{"formula": "Ni3GaTe2 (nickel gallium telluride)", "case": "free-standing 2D crystal, bilayer, 180° twist, Te on top of Ni", "xc": "HSE06+D3(BJ)", "computed electronic band gap [eV]": 0.00}
{"formula": "Hg4SrBiAs (mercury strontium bismuth arsenide)", "sg": "R-3m, no. 166", "case": "superlattice period 2 + 2", "xc": "DFT-HSE06", "computed electronic band gap [eV]": 0.00}
{"formula": "Y2TaNbO8 (yttrium tantalum niobium oxide)", "sg": "I-4, no. 82", "case": "superlattice period 1 + 1", "xc": "WC", "computed electronic band gap [eV]": 3.92}
{"formula": "TiTaNbCo", "sg": "F-43m", "xc": "MVS", "computed electronic band gap [eV]": 0.00}
{"formula": "Gd-Lu-Ti-Ir compound GdLuTi4Ir4", "sg": "P4/nmm, no. 129", "case": "superlattice period 2 + 2", "xc": "DFT-PBEsol", "computed electronic band gap [eV]": 0.00}
{"formula": "ordered Ti3Te0.5S0.5", "sg": "C2/m, no. 12", "case": "superlattice period 2 + 2", "xc": "DFT-HSE06", "computed electronic band gap [eV]": 0.00}
{"formula": "Ag2SnAsP", "sg": "P2/m", "case": "1 + 1 superlattice", "xc": "DFT-HSE06", "computed electronic band gap [eV]": 0.00}
{"formula": "Sn4S5Se2Te", "sg": "P3m1, no. 156", "xc": "r2SCAN+D3(BJ)", "computed electronic band gap [eV]": 0.00}
{"formula": "delta′-NbN", "sg": "P6_3/mmc, no. 194", "xc": "r2SCAN+rVV10", "computed electronic band gap [eV]": 0.00, "experiment": "NbN (Fm-3m): band gap = 0 eV (a metal, no gap)"}
{"formula": "ZrTiCl4Br4", "sg": "P2", "case": "1 + 1 superlattice", "xc": "rev-vdW-DF2", "computed electronic band gap [eV]": 1.87}
{"formula": "CuInRbKCl6", "sg": "R-3m, no. 166", "case": "superlattice period 2 + 2", "xc": "DFT-HSE06", "computed electronic band gap [eV]": 1.22}
{"formula": "Mn-Pt-Ni compound MnPtNi6", "sg": "P4/mmm, no. 123", "case": "superlattice period 2 + 2", "xc": "DFT-PBEsol", "computed electronic band gap [eV]": 0.00}
{"formula": "LuScSe4 (lutetium scandium selenide)", "sg": "P4/nmm, no. 129", "case": "superlattice period 2 + 2", "xc": "DFT-HSE06", "computed electronic band gap [eV]": 0.00}
{"formula": "InGaAs2", "sg": "P3m1", "case": "2 + 2 superlattice", "xc": "DFT-HSE06", "computed electronic band gap [eV]": 0.52, "experiment": "Ga0.5In0.5As (alloy, F-43m): band gap = 0.81 eV"}
{"formula": "HfGeO4", "sg": "I41/a", "xc": "DFT-PBEsol", "computed electronic band gap [eV]": 4.22}
{"formula": "MoN2 (molybdenum nitride)", "sg": "P-6m2, no. 187", "xc": "DFT-r2SCAN", "computed electronic band gap [eV]": 1.05}
{"formula": "TaSbRh6", "sg": "P4/mmm, no. 123", "case": "superlattice period 1 + 1", "xc": "HISS", "computed electronic band gap [eV]": 0.00}
{"formula": "tetragonal perovskite TiBaO3", "xc": "DFT (LDA)", "computed electronic band gap [eV]": 1.83, "experiment": "band gap = 3.3 eV (tetragonal)"}
{"formula": "CeKCsI5Br", "sg": "Cm, no. 8", "case": "superlattice period 2 + 2", "xc": "DFT-PBEsol", "computed electronic band gap [eV]": 0.74}
{"formula": "Ga3InPNAs2", "sg": "Pmm2, no. 25", "case": "superlattice period 1 + 1", "xc": "DFT-PBEsol", "computed electronic band gap [eV]": 0.00}
{"formula": "CaSb2O4", "sg": "C2/m, no. 12", "xc": "DFT-HSE06", "computed electronic band gap [eV]": 3.16}
{"formula": "ordered GaTe0.5S0.5", "sg": "P6_3mc, no. 186", "xc": "MN12-SX", "computed electronic band gap [eV]": 1.49}
{"formula": "LaRuIrAsSi", "sg": "P4mm", "case": "1 + 1 superlattice", "xc": "DFT-r2SCAN", "computed electronic band gap [eV]": 0.00}
{"formula": "HfSnTe4 (hafnium tin telluride)", "sg": "P3m1, no. 156", "case": "superlattice period 1 + 1", "xc": "DFT-HSE06", "computed electronic band gap [eV]": 0.00}
{"formula": "SnSeS", "sg": "I2_12_12_1, no. 24", "case": "superlattice period 1 + 1", "xc": "DD-RSH-CAM", "computed electronic band gap [eV]": 3.11, "experiment": "SnSeS (alloy, P-3m1): band gap = 1.59 eV (nanostructure, diffuse reflectance)"}
{"formula": "MgCdS2", "sg": "I-42d", "xc": "GW (G₀W₀@r2SCAN)", "computed electronic band gap [eV]": 3.73}
{"formula": "MgHfNbC (magnesium hafnium niobium carbide)", "sg": "P2/m, no. 10", "case": "superlattice period 1 + 1", "xc": "DFT-HSE06", "computed electronic band gap [eV]": 0.00}
{"formula": "Ba2ZrTiO6 (barium zirconium titanium oxide)", "sg": "P4mm, no. 99", "case": "superlattice period 2 + 2", "xc": "PBEsol0", "computed electronic band gap [eV]": 3.94, "experiment": "Ba2ZrTiO6 (alloy, Pm-3m): band gap = 3.3 eV (diffuse reflectance)"}
{"formula": "ζ′-SnAu5", "xc": "LAK", "computed electronic band gap [eV]": 0.00, "experiment": "band gap = 0 eV (a metal, no gap)"}
{"formula": "ScAlTe3 (scandium aluminum telluride)", "sg": "Imm2, no. 44", "case": "superlattice period 1 + 1", "xc": "DD-PBE0", "computed electronic band gap [eV]": 2.31}
{"formula": "BaLaCuSe3 (barium lanthanum copper selenide)", "sg": "P2_1/m, no. 11", "xc": "DFT-HSE06", "computed electronic band gap [eV]": 1.66}
{"formula": "AuLa2LiO2TeS", "sg": "Pmm2, no. 25", "case": "superlattice period 1 + 1", "xc": "DD-RSH-CAM", "computed electronic band gap [eV]": 2.25}